Calculated properties

- RuTl$_{3}$F$_{6}$ (Fm$\bar{3}$m, no. 225): DFT (PBE) a 9.262 Å, ρ 6.924 g/cm^3, mean nearest-neighbor separation 2.326 Å
- Mn$_{3}$CuLi$_{2}$O$_{8}$ (R$\bar{3}$m, no. 166): PBE+U a 5.830 Å, unit-cell parameter c 14.71 Å
- GaAlPSb (P3m1), +2% biaxial strain in the (0001) plane: DFT (PBEsol) a 4.164 Å, unit-cell parameter c 6.707 Å, ρ 4.114 g/cm^3, mean nearest-neighbor separation 2.464 Å, minimum first-shell distance around P 2.376 Å, longest P bond length in the first coordination shell 2.498 Å
- Y4Sc3InN8 (P2/m), -2% uniaxial strain along [001]: DFT (PBEsol) a 5.752 Å, lattice constant b 3.338 Å, unit-cell parameter c 10.77 Å, ρ 5.833 g/cm^3, mean nearest-neighbor separation 2.304 Å, minimum first-shell distance around N 2.266 Å
- Y3NiAlS7 (P63), -2% biaxial strain in the (0001) plane: DFT (PBE) (remark: not the ground state) a 9.380 Å, ρ 4.030 g/cm^3, mean nearest-neighbor separation 2.420 Å
- Al$_{8}$Co$_{4}$Nd (I4/mmm, no. 139): DFT (PBE) a 8.607 Å, unit-cell parameter c 5.121 Å
- ordered Sn$_{0.8}$Ge$_{0.2}$S$_{0.6}$Te$_{0.4}$ (Cm, no. 8), +3% uniaxial strain along [010]: DFT (PBEsol) a 7.143 Å, lattice constant b 4.283 Å, unit-cell parameter c 17.07 Å, ρ 5.786 g/cm^3, mean nearest-neighbor separation 2.848 Å, minimum first-shell distance around Te 2.892 Å
- ordered Al$_{0.75}$In$_{0.25}$N (P6$_{3}$mc, no. 186), +2% biaxial strain in the (0001) plane: DFT (PBEsol) a 6.546 Å, unit-cell parameter c 5.128 Å, ρ 4.395 g/cm^3, mean nearest-neighbor separation 1.942 Å, minimum first-shell distance around In 2.136 Å, longest In bond length in the first coordination shell 2.189 Å
- In2Ga3AlP6 (Cm): r2SCAN meta-GGA a 19.74 Å, lattice constant b 3.652 Å, unit-cell parameter c 7.002 Å, ρ 4.411 g/cm^3, mean nearest-neighbor separation 2.404 Å, angle between the a and c axes of the conventional cell 103.6 degrees
- Sn$_{2}$MoS$_{6}$ (C2/m, no. 12), -1% uniaxial strain along [100]: rev-vdW-DF2 a 19.30 Å, lattice constant b 3.526 Å, unit-cell parameter c 5.655 Å, ρ 4.538 g/cm^3, mean nearest-neighbor separation 2.486 Å, minimum first-shell distance around Sn 2.559 Å
- ordered In$_{0.5}$Al$_{0.5}$P$_{0.5}$As$_{0.5}$ (P3m1, no. 156), -1.6% biaxial strain in the (0001) plane: DFT (PBE) a 4.043 Å, unit-cell parameter c 6.861 Å, ρ 4.236 g/cm^3, mean nearest-neighbor separation 2.483 Å, minimum first-shell distance around P 2.441 Å, longest P bond length in the first coordination shell 2.578 Å
- Ag4Bi (Ccce), at 0.5 GPa: r2SCAN meta-GGA a 5.656 Å, lattice constant b 15.21 Å, unit-cell parameter c 4.950 Å, ρ 9.987 g/cm^3, mean nearest-neighbor separation 2.841 Å, minimum first-shell distance around Ag 2.812 Å
- IrPtO4 (Cmmm): DFT (PBE) a 6.434 Å, lattice constant b 6.470 Å, unit-cell parameter c 3.213 Å, ρ 11.21 g/cm^3, mean nearest-neighbor separation 1.991 Å, minimum first-shell distance around O 1.980 Å
- AgNO$_{3}$ (R3c, no. 161): DFT (PBEsol) a 5.091 Å, unit-cell parameter c 16.98 Å, ρ 4.441 g/cm^3, mean nearest-neighbor separation 1.495 Å; vs observed: a = 5.16, c = 16.58 Å (diffraction structure determination); AgNO3 (orthorhombic, Pbca): density = 4.35 g/cm³
- Sr$_{2}$SbTaO$_{6}$ (P4/mmm, no. 123), at 8 GPa: DFT (PBE) a 4.114 Å, unit-cell parameter c 8.266 Å, ρ 6.813 g/cm^3, mean nearest-neighbor separation 2.189 Å
- Mo$_{3}$TaS$_{5}$Te$_{3}$ (Pm, no. 6): r2SCAN+D3(BJ) a 5.786 Å, lattice constant b 3.244 Å, unit-cell parameter c 13.36 Å, ρ 6.701 g/cm^3, mean nearest-neighbor separation 2.496 Å, angle between the a and c axes of the conventional cell 90.35 degrees
- GeBi$_{4}$Te$_{7}$ (P$\bar{3}$m1, no. 164), +3% biaxial strain in the (0001) plane: rev-vdW-DF2 a 4.521 Å, unit-cell parameter c 23.20 Å, ρ 7.285 g/cm^3, mean nearest-neighbor separation 3.114 Å, minimum first-shell distance around Bi 3.109 Å, longest Bi bond length in the first coordination shell 3.301 Å; vs observed: unstrained GeBi4Te7 (P-3m1): a = 4.348, c = 23.92 Å; unstrained GeBi4Te7 (trigonal, P-3m1): density = 7.638 g/cm³ (calculated from X-ray cell)
- Sn$_{2}$Fe (Fmmm, no. 69), +2% uniaxial strain along [001]: DFT (PBE) a 5.437 Å, lattice constant b 9.234 Å, unit-cell parameter c 9.256 Å, ρ 8.383 g/cm^3, mean nearest-neighbor separation 2.773 Å, minimum first-shell distance around Sn 2.799 Å
- ZnSn$_{2}$CuO$_{4}$ (P4mm, no. 99), at 4 GPa: r2SCAN+rVV10 a 3.767 Å, unit-cell parameter c 7.410 Å, ρ 6.798 g/cm^3, mean nearest-neighbor separation 2.019 Å, minimum first-shell distance around O 1.916 Å, longest O bond length in the first coordination shell 2.164 Å
- SnIn$_{4}$Ag$_{3}$ (Pm, no. 6), +1% uniaxial strain along [001]: DFT (PBEsol) a 5.426 Å, lattice constant b 4.504 Å, unit-cell parameter c 7.311 Å, ρ 8.389 g/cm^3, mean nearest-neighbor separation 2.856 Å, minimum first-shell distance around In 2.782 Å
- δ-GaSe (P63mc), -2.4% biaxial strain in the (0001) plane: PBE+D3(BJ) a 3.681 Å, unit-cell parameter c 32.24 Å, ρ 5.221 g/cm^3, mean nearest-neighbor separation 2.444 Å, minimum first-shell distance around Se 2.449 Å, longest Se bond length in the first coordination shell 2.450 Å; vs observed: unstrained GaSe (4-layer polytype, P63mc): a = 3.755, c = 31.99 Å (crystal structure determination); unstrained GaSe (hexagonal, P63/mmc): density = 5.03 g/cm³
- InMg$_{5}$ (P$\bar{6}$2m, no. 189): DFT (PBE) a 5.556 Å, unit-cell parameter c 5.153 Å, ρ 2.848 g/cm^3, mean nearest-neighbor separation 3.173 Å, minimum first-shell distance around In 3.174 Å, longest In bond length in the first coordination shell 3.208 Å
- MoTiN$_{2}$ (P$\bar{6}$m2, no. 187), -2.4% uniaxial strain along [1-100]: DFT (PBE) a 2.847 Å, unit-cell parameter c 5.440 Å, ρ 7.357 g/cm^3, mean nearest-neighbor separation 2.125 Å, minimum first-shell distance around N 2.117 Å, longest N bond length in the first coordination shell 2.157 Å
- stannite CdCu$_{2}$SiTe$_{4}$: DFT (PBEsol) a 6.103 Å, unit-cell parameter c 11.79 Å, ρ 5.884 g/cm^3, mean nearest-neighbor separation 2.584 Å; vs observed: a = 6.073 Å (tetragonal), density = 5.8811 g/cm³ (tetragonal, calculated from X-ray cell)